Calculated properties

rutile-type nickel difluoride by DFT-PBE (remark: not the ground state) → mean atomic volume 11.6 A^3/atom [expt.: volume 11.12 Å³/atom (diffraction)]
InGa$_2$Al$_3$As$_6$ [Cm], biaxially strained by -1% in the (001) plane by DFT-PBEsol → mean atomic volume 23.4 A^3/atom